Computed values

In2BeTe4 in I-4 / r²SCAN+rVV10 / formation energy: -0.44 eV per atom
Hf2CoN2 in I4/mmm, (001)-oriented surface / r2SCAN / surface energy: 1.52 J/m²
AlCr2C MAX phase / r2SCAN / shear modulus: 134 GPa / Young's modulus: 317 GPa; vs observed: shear modulus = 116 GPa (sample of density 5.1 g/cm3), Young's modulus = 288 GPa
Zr2PbO2 in I4/mmm / PBEsol / density: 8.78 g/cm³ / energy above competing phases: 93 meV/atom / states at Fermi level: 0.53 per eV per atom
Bi7Si8BO28 in C2 / r²SCANh / formation energy: -2.24 eV per atom
MgCu2SiSeS3 in Cm / an optimally tuned hybrid with spin-orbit coupling / computed band gap: 3.00 eV
β-MoZnO4 / HSE06 / computed band gap: 3.56 eV; vs observed: band gap = 3.22 eV (wolframite)
Cs2ZnBr4 in Pnma, (011) surface / r²SCAN+rVV10 / surface energy: 0.22 J/m²